1. orthorhombic Mn2OsSi (Pmmm, #47), +2.4% equibiaxial strain in (100): PBEsol (remark: doubtful) magnetization M 0.50 Bohr magnetons per atom
2. L10 CoPt (P4/mmm, #123), ε_[001] = -1%, uniaxial: revTPSS magnetization M 1.14 Bohr magnetons per atom; vs measured: unstrained CoPt (P4/mmm): net moment = 1.2 μB/atom
3. CuPbF6 (R-3): HSE06 magnetization M 0.12 Bohr magnetons per atom
4. orthorhombic Mg2NiO3 (Immm, #71), ε_[100] = -0.5%, uniaxial: HSE06 magnetization M 0.00 Bohr magnetons per atom
5. hexagonal vanadium monoselenide (P6_3/mmc, #194), -2.4% equibiaxial strain in (0001): PBEsol (remark: not the ground state) magnetization M 0.92 Bohr magnetons per atom
6. cubic GaHfNi2 (Fm-3m, #225), cell parameters taken from TiNi2Ga: PBEsol magnetization M 0.00 Bohr magnetons per atom
7. hexagonal CdCo3Ge2 (P6/mmm, #191): r2SCAN magnetization M 0.54 Bohr magnetons per atom
8. θ-manganese mononitride, (001)-plane biaxial strain: +2.4%, cell clamped out of plane: rev-vdW-DF2+SOC magnetization M 0.00 Bohr magnetons per atom
9. orthorhombic Fe2O5Sr3 (Immm, #71), P = 6 GPa: PBEsol magnetization M 0.48 Bohr magnetons per atom
10. trigonal Mg3Mn3Se4Te2 (P3m1, #156), cell parameters taken from Mg3Zn3Se4Te2: PBEsol magnetization M 1.23 Bohr magnetons per atom
11. NaMnSe2 (I-4m2): r2SCAN magnetization M 1.00 Bohr magnetons per atom
12. Fe2Co3Ni (P4mm): PBEsol magnetization M 1.69 Bohr magnetons per atom
13. tetragonal Co4NiPdY6 (I4/mmm, #139), ε = +2.4% along [100], all other strain components zero: r²SCAN+rVV10 magnetization M 0.19 Bohr magnetons per atom
14. tetragonal CrIr6Ti (P4/mmm, #123): revTPSS magnetization M 0.12 Bohr magnetons per atom
15. SrPbFeBiO6 (F-43m), on the lattice of SrPbFeNbO6: r2SCAN magnetization M 0.50 Bohr magnetons per atom
16. rhombohedral Al3CuTi2 (R-3m, #166): r2SCAN magnetization M 0.31 Bohr magnetons per atom
17. tetragonal Mn3Nb2Ti (P4/mmm, #123), ε_[100] = +1%, uniaxial: r²SCAN-L magnetization M 0.07 Bohr magnetons per atom
18. cubic AlCoIrNb (F-43m, #216): PBEsol magnetization M 0.49 Bohr magnetons per atom
19. monoclinic CoNi3 (C2/m, #12): OFR2 magnetization M 0.90 Bohr magnetons per atom; vs measured: CoNi3 (alloy, Fm-3m): saturation moment per atom = 0.9625 μB (magnetic induction)
20. tetragonal CuMnZn6 (P4/mmm, #123), -1% equibiaxial strain in (001): HSE06 magnetization M 0.48 Bohr magnetons per atom
21. tetragonal CrF5Rb2 (P4/mmm, #123), +4.5% equibiaxial strain in (001): r2SCAN magnetization M 0.00 Bohr magnetons per atom
22. tetragonal Mg4O5V (I4/m, #87): r2SCAN (remark: not the ground state) magnetization M 0.30 Bohr magnetons per atom
23. tetragonal Co3Ni2Pt (P4/mmm, #123): BEEF-vdW magnetization M 1.16 Bohr magnetons per atom
24. HfV3N2 (Amm2), on the lattice of HfZr3N2: AM05 magnetization M 0.09 Bohr magnetons per atom